First-principles data

sodium lanthanum titanate (NaLaTi₂O₆) (P4/mmm), at a pressure of 12 GPa by r²SCAN+SOC -> volume 11.1 Å³/atom
AgCuIn2 (Pmm2) by GGA-PBEsol -> volume 18.6 Å³/atom
RuCu₃ (Fm3̄m) by LDA -> formation energy from the elements 0.36 eV per atom
ZrSSe (P3m1), uniaxial [112̄0] strain of +1.2% by PBE+D3(BJ) -> lowest zone-centre optic mode frequency (negative when imaginary) 114.4 cm^-1
Zr₅TiN₆ (Pmmm), -1% (001) biaxial strain by GGA-PBEsol -> electronic density of states near the Fermi level (within about 0.4 eV) 0.340 states/eV per atom, E(ε) − E(0) 3.953 meV per atom, average in-plane stress (σ_xx + σ_yy)/2 (tensile > 0) -5.577 GPa
PbSnAs₂ (R3m), at a pressure of 1 GPa by PBE+D3(BJ) -> lattice parameter a 4.136 angstrom, cell length c 26.35 angstrom, ρ 6.072 g cm⁻³, nearest-neighbor distance averaged over all atoms 2.653 angstrom, d_min(Pb–first shell) 2.773 angstrom, maximum distance from Pb to its first-shell neighbors 2.773 angstrom
SnCSi₂O₈ (C2), cell parameters taken from GeCSi₂O₈ by GGA-PBE -> nearest-neighbor distance averaged over all atoms 1.561 angstrom, mean distance d_avg of the 4 nearest atoms from the Sn site 1.964 angstrom
NbRh (P4/mmm) by GGA-PBEsol -> lattice parameter a 2.828 angstrom, cell length c 3.831 angstrom, ρ 10.61 g cm⁻³, nearest-neighbor distance averaged over all atoms 2.769 angstrom; vs measured: a = 2.842, c = 3.809 Å (diffraction)
Ni₂GaAs (Pmc2₁), +3% shear, axes [010] and [001] by GGA-PBE -> electronic density of states near the Fermi level (within about 0.2 eV) 0.376 states/eV per atom, E(ε) − E(0) 3.516 meV per atom, shear stress 2.727 GPa
MoNbO4 (Cmmm) by GGA-PBEsol -> volume 11.2 Å³/atom
β-carborundum, +2.4% shear, axes [001] and [110] by B3LYP (remark: doubtful: it includes the strain energy of another functional's geometry) -> E(ε) − E(0) 4.820 meV per atom
MgHg₂BeS₄ (P3m1) by GGA-PBEsol -> formation energy from the elements -0.60 eV per atom
Pb₂TiHfO₆ (I4mm) by MACE-MPA-0 (machine-learned potential) -> volume 13.8 Å³/atom
In2PAs (P-4m2) by PET-OMAD-S+D3(BJ) (machine-learned potential) -> elastic stiffness constant C44 37.79 GPa, Poisson's ratio (Voigt–Reuss–Hill average) 0.311, Vickers hardness predicted by an empirical model 4.200 GPa, polycrystalline P-wave velocity 4.346 km s⁻¹, transverse elastic wave velocity in the polycrystal 2.278 km s⁻¹, Debye characteristic temperature from elastic data 256.1 K
InScO3 (P63/mmc) by PET-MAD-S 1.6 (machine-learned potential) -> bulk modulus 167 GPa
BiCuSeO (P4/nmm), at 5 GPa by GGA-PBEsol -> lowest zone-centre optic mode frequency (negative when imaginary) 65.92 cm^-1